First-principles data

formula	symmetry	measured	method	atomic volume [Å^3/atom]
Rh₃YB₂	No. 191	-	DFT-PBEsol	13
chalcopyrite CaGeN₂	-	-	r²SCAN+rVV10	13
NaGeNbO₅	No. 9	NaGeNbO5 (P21/c): volume 12.87 Å³/atom (diffraction)	DFT (r2SCAN)	13
ScAgF₄	No. 14	-	r²SCAN+rVV10	14
Ge₂OHBr	No. 8	-	r²SCAN+rVV10	21
Ti₆C₃O₄	No. 166	-	r²SCAN+rVV10	10
MgTe₃	No. 229	-	DFT (r2SCAN)	30
Na2ZnPCl	P63/mmc	-	DFT (r2SCAN)	21
K2InNbS4	I-42m	-	r²SCAN+rVV10	27
ThPtAu	I4/mmm	-	DFT (r2SCAN)	22
In5As3S3	Pmm2	-	hybrid DFT (HSE06)	29
LiBr₃·2H₂O	No. 10	-	r²SCAN+rVV10	17